Computed values

[HSE06] Na3CuH4 (Pmn21): computed band gap = 3.22 eV
[HSE06] Li2GdYF8 (#82): computed band gap = 10.14 eV
[r2SCAN] Zr2Ir2Sn (#127): computed band gap = 0.00 eV
[HSE06] KRhHF6 (#1): computed band gap = 2.37 eV
[HSE06] Rb2PdSb2 (#63): computed band gap = 1.27 eV
[HSE06] Cd2ZnSe3 (#44): computed band gap = 1.71 eV [experimental value: Cd2ZnSe3 (alloy, P63mc): band gap = 1.99 eV (295 K, photoluminescence)]
[HSE06] Ca2TiVO6 (#11): computed band gap = 2.10 eV
[HSE06] La2ScTaO7 (#74): computed band gap = 5.07 eV
[r²SCAN+rVV10] Tl3TiSb3S8 (#166): computed band gap = 0.42 eV
[r2SCAN] Ta2RhPd (#139): computed band gap = 0.00 eV
[HSE06] Li3TlZn4F12 (#204): computed band gap = 5.74 eV
[HSE06] NaHg2F5 (#63): computed band gap = 3.21 eV
[r2SCAN] Ta4GaSi (#124): computed band gap = 0.00 eV
[r2SCAN] Na2PtH2 (#139): computed band gap = 0.00 eV
[HSE06] ordered Hf0.5Zr0.5S3 (#6): computed band gap = 1.96 eV
[HSE06] Cs2ThF6 (Immm): computed band gap = 8.53 eV
[HSE06] TlInCl4 (#141): computed band gap = 4.51 eV
[r2SCAN] MnFeGa12 (#6): computed band gap = 0.00 eV
[r²SCAN+rVV10] ordered NbTe0.5Se1.5 (#187): computed band gap = 0.00 eV
[HSE06] RbInMo2O8 (P-3m1): computed band gap = 5.71 eV
[r2SCAN] DyWO4Cl (#12) (remark: 4f levels left out): computed band gap = 3.60 eV
[r2SCAN] CaTaNbO6 (#163): computed band gap = 4.31 eV
[HSE06] Ba4Tc3O10 (I4/mmm): computed band gap = 2.73 eV
[HSE06] SeO2 (#92): computed band gap = 3.72 eV